Calculated properties

MgMnTe2 (space group P-4m2)
functional: PBE+U
cell volume per atom: 34.2 Å³ per atom

orthorhombic Al₂SnO₅ (space group Cmcm), -0.8% equibiaxial strain in (001)
functional: rigid-ion Morse (force field)
cell volume per atom: 10.7 Å³ per atom

monoclinic In₅Ga₃Se₅S₃ (space group Pm), +1% equibiaxial strain in (001)
functional: PBE+D3(BJ)
cell volume per atom: 26.8 Å³ per atom

L12 AlFe₃
functional: WC
magnetic moment per atom: 1.65 μB per atom
experimental value: AlFe3 (Fm-3m): saturation moment per atom = 1.3 μB

trigonal PbIrPAs (space group P3m1), +1% equibiaxial strain in (0001)
functional: r2SCAN meta-GGA
cell volume per atom: 25.4 Å³ per atom

tetragonal TlInSe2 (space group I4/mcm)
functional: DFT (PBEsol)
remark: doubtful: it includes the strain energy of another functional's geometry
formation energy from the elements: -0.48 eV atom⁻¹

layered hexagonal aluminium nitride, +1.2% [0001] uniaxial strain
functional: B3LYP
calculated smallest valence-to-conduction band gap at the same k-point: 5.078 eV
experimental value: AlN (F-43m): smallest direct gap = 5.93 eV (film, spectroscopic ellipsometry)

WMoSe4, sheet
functional: HSE06 hybrid DFT
calculated electronic band gap: 1.96 eV

trigonal SnPtSe₄ (space group P-3m1)
functional: PBE+D3(BJ)
cell volume per atom: 22.6 Å³ per atom

hexagonal W₃MoS₈ (space group P-6m2)
functional: DFT (PBEsol)
remark: doubtful: it includes the strain energy of another functional's geometry
formation energy from the elements: -0.96 eV atom⁻¹

monoclinic BaMnAsCl (space group Cm), +3.6% equibiaxial strain in (001)
functional: HSE06 hybrid DFT
calculated electronic band gap: 2.00 eV

ZnGeAs2 (space group R3m)
functional: HSE03
calculated electronic band gap: 0.00 eV
experimental value: ZnGeAs2 (chalcopyrite, I-42d): band gap = 1.15 eV (300 K)

hexagonal V₆BiSb (space group P-6m2)
functional: PET-OMat-S (machine-learned potential)
c44: 8.46 GPa

orthorhombic W₂MoSi₆ (space group C222), -0.5% [001] uniaxial strain
functional: WC
remark: doubtful: it includes the strain energy of another functional's geometry
E_strained − E_unstrained: 0.422 meV atom⁻¹

tetragonal lanthanum orthoniobate (space group P-4m2)
functional: DFT-LDA
remark: doubtful: it includes the strain energy of another functional's geometry
formation energy from the elements: -3.24 eV atom⁻¹

Cu3Au-type TiZn₃
functional: DFT (PBE)
remark: without LO-TO splitting
highest optical phonon frequency at Γ: 260 1/cm

ScAlO3 (space group R3m), -1% uniaxial strain along [11-20]
functional: rev-vdW-DF2
hole effective mass (harmonic mean over directions): 0.882 m0
E_strained − E_unstrained: 0.740 meV atom⁻¹
uniaxial stress (tension positive): -2.242 GPa

KCuH3 (space group Pm-3m)
functional: r2SCAN meta-GGA
cell volume per atom: 10.1 Å³ per atom

tetragonal Ga₃AlSb₄ (space group P-4m2)
functional: DFT (PBEsol)
calculated electronic band gap: 0.28 eV

orthorhombic Ge₂Si (space group Imm2), pressurized to 8 GPa
functional: DFT (PBE)
cell volume per atom: 20.7 Å³ per atom

rhombohedral CoNiSi₄ (space group R-3m)
functional: PW91
DOS within ~0.2 eV of E_F: 0.183 states/eV per atom

orthorhombic CoCuGe₂ (space group Pnnm)
functional: DFT (PBEsol)
DOS within ~0.2 eV of E_F: 0.529 states/eV per atom

orthorhombic CuAlF₄ (space group Cmmm), pressurized to 1 GPa
functional: PBE+D3(BJ)
remark: without LO-TO splitting
highest optical phonon frequency at Γ: 647 1/cm

WTe3O12 (space group Pmm2)
functional: r2SCAN meta-GGA
remark: doubtful: it includes the strain energy of another functional's geometry
formation energy from the elements: -0.93 eV atom⁻¹